Calculated properties

1. Ag3BiS4 [I-42m]: PET-OMAD-S (machine-learned potential) formation energy -0.04 eV per atom
2. Ti3TaO [Pm-3m]: MS2 (remark: doubtful: it includes the strain energy of another functional's geometry) formation energy -1.09 eV per atom
3. monoclinic ordered Bi<sub>2</sub>Te<sub>0.5</sub>Se<sub>2.5</sub> [Cm]: HSE06+D3(BJ) formation energy -0.40 eV per atom
4. TaW4Nb [Cmm2]: DFT-PBEsol formation energy -0.04 eV per atom
5. monoclinic NaKH<sub>4</sub>N<sub>2</sub> [Pm]: SCAN+rVV10 (remark: doubtful: the cell isn't fully relaxed) formation energy -0.43 eV per atom
6. orthorhombic Sn<sub>2</sub>ZrSiO<sub>8</sub> [Cmm2]: DFT-r2SCAN formation energy -2.51 eV per atom
7. orthorhombic ordered CaS<sub>0.25</sub>Se<sub>0.75</sub> [Cmmm]: PBEsol+D3(BJ) (remark: doubtful: it includes the strain energy of another functional's geometry) formation energy -2.15 eV per atom
8. orthorhombic Pt<sub>3</sub>Au<sub>2</sub>La [Cmmm]: MACE-MPA-0 (machine-learned potential) formation energy -0.63 eV per atom
9. ZrRuCu2 [P4/mmm]: AM05 formation energy -0.21 eV per atom
10. trigonal Re₂SSeTe₂ [P3m1]: rVV10 formation energy 0.08 eV per atom
11. triclinic V₂Cs₂TeSSe₄ [P1]: r2SCAN-L (remark: doubtful: it includes the strain energy of another functional's geometry) formation energy -0.92 eV per atom
12. tetragonal Ag<sub>2</sub>FePd<sub>3</sub> [P4/mmm]: DFT (LDA) (remark: doubtful: it relaxed to a cell whose proportions differ from the given one's by over 8%) formation energy -0.03 eV per atom
13. orthorhombic PdGa<sub>5</sub>Nb<sub>2</sub> [C222]: DFT-PBEsol formation energy -0.37 eV per atom
14. rhombohedral SnPb<sub>3</sub>O<sub>6</sub> [R-3]: TM (remark: doubtful: it includes the strain energy of another functional's geometry) formation energy -1.32 eV per atom
15. tetragonal AlKS<sub>2</sub> [I-42d]: RPA@r2SCAN formation energy -1.61 eV per atom
16. orthorhombic AlNaH<sub>2</sub> [Cmcm]: LAK (remark: doubtful: it includes the strain energy of another functional's geometry) formation energy -0.18 eV per atom
17. tetragonal Al<sub>5</sub>AgNi<sub>4</sub> [P4/mmm]: OFR2 formation energy -0.54 eV per atom
18. rhombohedral Nb<sub>4</sub>N<sub>3</sub> [R-3m]: r2SCAN+SOC (remark: doubtful: it includes the strain energy of another functional's geometry) formation energy -1.01 eV per atom
19. trigonal ordered In<sub>0.5</sub>Ga<sub>0.5</sub>As [P3m1]: DFT-HSE06 (remark: doubtful: it includes the strain energy of another functional's geometry) formation energy -0.38 eV per atom
20. orthorhombic NbZrN<sub>2</sub> [Pmma]: MS-B86bl formation energy -1.28 eV per atom
21. triclinic InTlBa<sub>2</sub>Br<sub>5</sub>Cl [P1]: MACE-MPA-0 (machine-learned potential) formation energy -1.80 eV per atom
22. monoclinic AuLiP<sub>2</sub> [C2/m]: DFT-PBEsol formation energy -0.32 eV per atom
23. trigonal CuAuLaCa [P3m1]: DFT-PBEsol formation energy -0.33 eV per atom
24. monoclinic PbSnGe<sub>7</sub>Si [Cm]: BEEF-vdW formation energy 0.11 eV per atom
25. tetragonal PtIr [P4/mmm]: PET-OMat-S (machine-learned potential) formation energy 0.10 eV per atom
26. MgCd2Se3 [P3m1]: DFT (LDA) (remark: doubtful: it includes the strain energy of another functional's geometry) formation energy -0.76 eV per atom
27. tetragonal AlPt<sub>5</sub>Si [P4/mmm]: DFT-r2SCAN formation energy -0.75 eV per atom
28. CuGa3As2Te2 [P-4m2]: DFT (LDA) formation energy -0.26 eV per atom
29. orthorhombic Al<sub>2</sub>CaSe<sub>3</sub>S [Ccc2]: DFT-PBEsol formation energy -1.25 eV per atom
30. Y4AsSb3 [Cmmm]: rev-vdW-DF2 (remark: doubtful: it includes the strain energy of another functional's geometry) formation energy -1.28 eV per atom
31. In2PbI6 [R3]: vdW-DF3-opt2 formation energy -0.81 eV per atom
32. monoclinic As<sub>2</sub>Se<sub>3</sub> [C2/m]: HSE06+D3(BJ) (remark: doubtful: it includes the strain energy of another functional's geometry) formation energy -0.10 eV per atom [measured: As2Se3 (P21/c): formation enthalpy -0.178 eV per atom (at 298 K, by fluorine combustion calorimetry)]